Simulation summary

## In2AlP3 (I-4m2), start: r²SCAN
GW (G₀W₀@r2SCAN) results
calculated energy gap: 2.23 eV

## strontium gallium tantalum oxide (SrGaTaO5) (C2/c)
the study of doping limits (r2SCAN, against HSE06's band edges) results
n-type doping limit (E_CBM − EF): 0.82 eV
p-type pinning energy relative to the VBM: 1.71 eV

## Zn2GeSiN4 (P21)
r2SCANh results
volume: 10.7 Å³ per atom

## M-LiTa3O8
HSE06 hybrid DFT results
calculated energy gap: 4.95 eV

## Ti3Pt7 (C2/m), (510) surface
r2SCAN meta-GGA results
surface energy: 1.82 J/m2

## ordered Mg0.25Cd0.75S (P-43m), Na_Mg center
the study of a defect (r2SCAN+rVV10, along one configuration coordinate) results
full width at half maximum of the defect emission at 300 K: 0.37 eV
Huang-Rhys factor of the defect: 20.3

## palladium tin selenide (PdSnSe) (P213), neutral V_Se center
r2SCAN+rVV10 results
M_tot(with vacancy) − M_tot(pristine): 0.00 Bohr magnetons

## strontium phosphide (SrP3) (C2/m)
r2SCAN meta-GGA results
hot-electron polar optical phonon emission time: 23.2 fs
hot-electron cooling rate via polar phonon emission: 0.589 eV/ps
hot-electron effective mass: 0.441 m_e
1/ε∞ − 1/ε_0 entering the cooling rate: 0.0362

## scheelite-type BaWO4 (I41/a)
an estimate of Ce³⁺'s light (r2SCAN+U ΔSCF and a learned potential's force constants) results
estimated ΔE_Stokes(Ce³⁺): 0.24 eV
estimated FWHM of each of the two Ce³⁺ emission bands at 300 K: 199 meV

## molybdenum manganese boride (Mo3Mn3B8) (Pmm2)
r2SCAN meta-GGA results
max. atomic moment: 3.00 Bohr magnetons
μ_0M_s: 0.00 T
Fermi-level spin polarization magnitude: 0.00 %
energy gain of the FM state over the most stable alternative spin configuration: -12 meV per magnetic atom

## Ca3SbBO3 (P63/mmc)
r2SCAN+rVV10 results
bulk modulus K: 69 GPa

## Sc5Zr3N8 (R-3m), interstitial Cl
r2SCAN meta-GGA results
remark: with one N atom pushed out of its site, with the framework broken
binding energy of a single interstitial Cl atom: -5.98 eV

## Ag-In compound Ag8In3 (P21/m), (001) facet
r2SCAN meta-GGA results
surface energy: 0.75 J/m2

## platinum zinc germanide (PtZnGe) (F-43m)
r2SCAN meta-GGA results
ΔHf: -0.40 eV atom⁻¹

## ScTeSe4 (C2/m), (20-1) facet
rev-vdW-DF2 results
surface energy: 0.28 J/m2

## Cd4OS3 (Pmn21), P_S center
r2SCAN, against HSE06's band edges results
donor level below the CBM: 0.89 eV
EA − EV: 1.08 eV

## iridarsenite (iridium diarsenide) (P21/c), (010) facet
r2SCAN meta-GGA results
surface energy: 1.50 J/m2

## Zr8C3N4 (C2/m)
HSE06 hybrid DFT results
calculated energy gap: 0.00 eV

## WO(P2O7) (C2/m)
r2SCAN+rVV10 results
density: 4.65 g/cm^3
ΔE vs. competing phases: -13 meV/atom
energy of cohesion: 5.77 eV atom⁻¹

## KSCN (Pnma)
r2SCAN meta-GGA results
volume: 25.7 Å³ per atom
observed: KSCN (Pbcm): volume = 20.93 Å³/atom (diffraction)

## orthorhombic bismuth selenide, Pb_Bi center
the study of a defect (r2SCAN+rVV10, against HSE06's band edges) results
energy of formation of the defect with the Fermi energy at the gap centre, in the growth limit that favours it: 0.35 eV
formation energy of the defect on its preferred site (Fermi level at midgap, most favourable chemical potentials): 0.35 eV

## LaMg6Sn2 (C2/m)
r2SCAN meta-GGA results
volume: 24.6 Å³ per atom

## zirconium silicide (Zr3Si) (P42/n)
r2SCAN+rVV10 results
elastic shear modulus: 60 GPa
Young modulus: 153 GPa

## BaCo2Si2 (I4/mmm)
r2SCAN, from the Fermi surface results
average Drude plasma frequency: 3.02 eV

## hcp scandium (P63/mmc), (11-20) facet
r2SCAN meta-GGA results
surface energy: 1.35 J/m2

## dimolybdenum carbide (Mo2C) (P-31m), single copper impurity atom
r2SCAN meta-GGA results
solution energy of Cu: 1.35 eV
dissolution energy of copper at saturation: 1.35 eV
V(cell with one Cu solute) − V(pristine cell): -1.9 Å³
excess of the dissolution enthalpy at saturation over its element-referenced value: 0.00 eV

## cesium hafnium oxide (Cs2Hf2O5) (C2/m)
r2SCAN meta-GGA results
bulk modulus K: 61 GPa

## monoclinic GeAs (C2/m), (20-1) surface
r2SCAN+D4 results
ionization potential: 5.15 eV

## CuPt-ordered GaAs0.5P0.5, (11-26) facet
r2SCAN meta-GGA results
surface energy: 0.97 J/m2

## monoclinic zirconia (P21/c), Cu_i center
the study of a defect in HSE06 (with r2SCAN's lattice and size correction) results
EC − ED (HSE06): 0.63 eV
defect acceptor ionization energy EA − EV calculated with HSE06: 4.63 eV
deepest defect level from the nearest band edge (HSE06): 2.47 eV

## Mn3OF5 (C2/m)
r2SCAN+U results
bulk modulus K: 101 GPa

## HfSi2 (Fddd)
r2SCAN meta-GGA results
mean formation energy of a set of vacancies: 2.57 eV